Compound	Space group	Case	Theory	Remark	Result	lab value
CaPt3Cu2	P6/mmm	at the lattice parameters of BaPt3Cu2	WC+SOC	doubtful	DOS within ~0.2 eV of E_F 0.651 states/eV per atom	-
In3SbSe2	I4/mmm	uniaxially strained by +2.4% along [110], zero transverse strain	PBEsol	without LO-TO splitting	top zone-centre optical mode 153 cm^-1	-
Ba2Li3Ge	R-3m	-	PET-MAD-S 1.6 (machine-learned potential)	doubtful: it relaxed to a cell whose proportions differ from the given one's by over 8%	cell volume per atom 29.0 A^3/atom	-
Ti2SnN	P6_3/mmc	-	PBEsol	-	DOS within ~0.2 eV of E_F 0.730 states/eV per atom; G_H 80.67 GPa; Hill Young's modulus E_H 204.4 GPa; elastic constant C11 229.9 GPa; elastic constant C12 70.89 GPa; elastic constant C13 115.6 GPa	-
MgCdZnTe3	R3m	-	r²SCAN-L	-	formation enthalpy -0.67 eV per atom	-
Zn4S2SeTe	Cm	-	PET-OMAD-S (machine-learned potential)	-	G_H 29.26 GPa; Hill Young's modulus E_H 76.06 GPa; VRH Poisson's ratio 0.300; longitudinal sound velocity v_l (polycrystalline) 4.522 km/s; shear sound speed (polycrystalline) 2.418 km/s; Θ_D (elastic) 286.6 K	-
CaIr2O6	P-31m	-	HSE06	doubtful: the result may have an error that comes from the set-up or the analysis; without LO-TO splitting	top zone-centre optical mode 994 cm^-1	-
B6O	R-3m	at 6 GPa	r2SCAN	-	cell volume per atom 7.1 A^3/atom	B6O (R-3m) at ambient pressure: volume = 7.37 Å³/atom (diffraction)
AlPtCu4	F-43m	-	PET-OMAD-S (machine-learned potential)	-	longitudinal sound velocity v_l (polycrystalline) 4.615 km/s; shear sound speed (polycrystalline) 1.991 km/s; Θ_D (elastic) 288.9 K	-
KAgH2	C2/m	-	HSE06	-	formation enthalpy -0.07 eV per atom	-
NiCu4	I4/m	-	LDA	-	DOS within ~0.2 eV of E_F 0.401 states/eV per atom	-
CoCuSn8	C222	-	optPBE-vdW	-	cell volume per atom 24.2 A^3/atom	-
HgPO2I	P2_1/m	-	r²SCAN+rVV10	-	formation enthalpy -0.99 eV per atom	-
ordered Sc0.75In0.25N	Pmmm	-	PET-OMat-S+D3(BJ) (machine-learned potential)	-	cell volume per atom 11.6 A^3/atom	-
Ni2AgSn	Cmcm	-	r2SCAN	-	density 9.875 g/cc; mean NN distance 2.584 Å; lattice constant a 6.207 Å; b 8.683 Å; c 4.293 Å; mean bond length between the Ag site and its 14 nearest neighbours 2.840 Å	-
V2SiO5	I4_1/amd	-	PBEsol	-	net spin moment 0.43 μ_B/atom	-